| Compound | Symmetry | Theory | Mean atomic volume of the MLFF-optimized structure [Å3/atom] | E_f (MLIP energies, MLIP-relaxed geometries) [eV per atom] | Energy relative to competing phases from a machine-learning potential at its own optimized geometries [meV per atom] | observed |
|---|---|---|---|---|---|---|
| trigonal Al2O5Zn2 | P3 | the learned potential PET-MAD, at its own relaxed structure and not DFT's | 10.35 | -2.537 | 91 | - |
| rhombohedral C2TaZr2 | R-3m | the learned potential PET-MAD, at its own relaxed structure and not DFT's | 14.83 | -0.731 | 140 | - |
| Ba2Al2Te5 | Pbca | the learned potential PET-MAD, at its own relaxed structure and not DFT's | 36.05 | -1.330 | 12 | - |
| orthorhombic Ge3N4 | Pbcn | the learned potential PET-MAD, at its own relaxed structure and not DFT's | 13.12 | -0.073 | 84 | Ge3N4 (phase not stated): formation enthalpy = -61.9 kJ/mol (298 K) |
| tetragonal SnTiZn2 | P4/mmm | the learned potential PET-MAD, at its own relaxed structure and not DFT's | 16.72 | -0.220 | 23 | - |
| rhombohedral N3TaTi | R-3 | the learned potential PET-MAD, at its own relaxed structure and not DFT's | 10.94 | -1.405 | 72 | - |
| orthorhombic O6SiSr2Ti | Pnma | the learned potential PET-MAD, at its own relaxed structure and not DFT's | 13.24 | -3.280 | 100 | - |
| La3TiO6 | P-1 | the learned potential PET-MAD, at its own relaxed structure and not DFT's | 14.21 | -3.562 | 42 | - |
| orthorhombic GaO | Pbca | the learned potential PET-MAD, at its own relaxed structure and not DFT's | 14.31 | -1.745 | -2 | - |
| Y2Ge | P-31m | the learned potential PET-MAD, at its own relaxed structure and not DFT's | 26.31 | -0.777 | 63 | - |
| hexagonal Na2Pb | P6_3/mmc | the learned potential PET-MAD, at its own relaxed structure and not DFT's | 29.22 | -0.226 | 36 | - |
| tetragonal RuTa2 | P4/mmm | the learned potential PET-MAD, at its own relaxed structure and not DFT's | 16.50 | -0.287 | 36 | - |
| hexagonal Al2Mn | P6_222 | the learned potential PET-OMATPES, at its own relaxed structure and not DFT's | 14.13 | -0.213 | 79 | - |
| monoclinic AlFO2Sr | P2_1/m | the learned potential PET-MAD, at its own relaxed structure and not DFT's | 12.77 | -3.532 | 92 | - |
| monoclinic B2S6Sr3 | C2/c | the learned potential PET-MAD, at its own relaxed structure and not DFT's | 23.33 | -1.627 | 0.0 | volume = 23.05 Å³/atom (diffraction) |
| Ba2NiRuTe6 | P1 | the learned potential PET-OMATPES, at its own relaxed structure and not DFT's | 30.91 | -0.851 | 224 | - |
| NiSi2Sb | Immm | the learned potential PET-OMATPES, at its own relaxed structure and not DFT's | 19.20 | 0.044 | 302 | - |
| Ba2C3 | C2/m | the learned potential PET-MAD, at its own relaxed structure and not DFT's | 20.38 | -0.164 | 6 | - |
| hexagonal Ag5La | P6/mmm | the learned potential PET-MAD, at its own relaxed structure and not DFT's | 21.04 | -0.165 | 25 | - |
| monoclinic BBa2CuO5 | P2_1/m | the learned potential PET-MAD, at its own relaxed structure and not DFT's | 15.88 | -2.355 | 79 | - |
| cuprite-type Ag2O | - | the learned potential PET-MAD, at its own relaxed structure and not DFT's | 18.02 | -0.150 | -25 | volume = 17.50 Å³/atom (diffraction), formation enthalpy = -30.6 kJ/mol (298 K) |
| tetragonal GaW | P4_2/mmc | the learned potential PET-MAD, at its own relaxed structure and not DFT's | 15.15 | 0.306 | 336 | - |
| monoclinic Sc9W10 | P2/c | the learned potential PET-MAD, at its own relaxed structure and not DFT's | 20.24 | 0.082 | 88 | - |
| Ag2BaO3 | Cmmm | the learned potential PET-MAD, at its own relaxed structure and not DFT's | 16.84 | -1.113 | 64 | - |
| monoclinic Ag2HfO5Rh | P2_1/m | the learned potential PET-MAD, at its own relaxed structure and not DFT's | 13.09 | -1.493 | 143 | - |
| monoclinic AgAl3O5 | P2_1/c | the learned potential PET-MAD, at its own relaxed structure and not DFT's | 9.87 | -2.761 | 43 | - |
| monoclinic C4CaY2 | P2_1/m | the learned potential PET-MAD, at its own relaxed structure and not DFT's | 15.02 | -0.389 | 26 | - |
| monoclinic As2GeHf | P2_1/m | the learned potential PET-MAD, at its own relaxed structure and not DFT's | 19.85 | -0.515 | 97 | - |
| monoclinic PtS2Zn | P2 | the learned potential PET-MAD, at its own relaxed structure and not DFT's | 19.54 | -0.623 | 145 | - |
| triclinic As3CoCuMgZn2 | P1 | the learned potential PET-OMATPES, at its own relaxed structure and not DFT's | 16.82 | -0.220 | 120 | - |
| orthorhombic AlLa | Cmcm | the learned potential PET-MAD, at its own relaxed structure and not DFT's | 26.47 | -0.455 | -14 | - |
| tetragonal Ba3P4W | P-42_1c | the learned potential PET-MAD, at its own relaxed structure and not DFT's | 30.16 | -1.014 | 79 | - |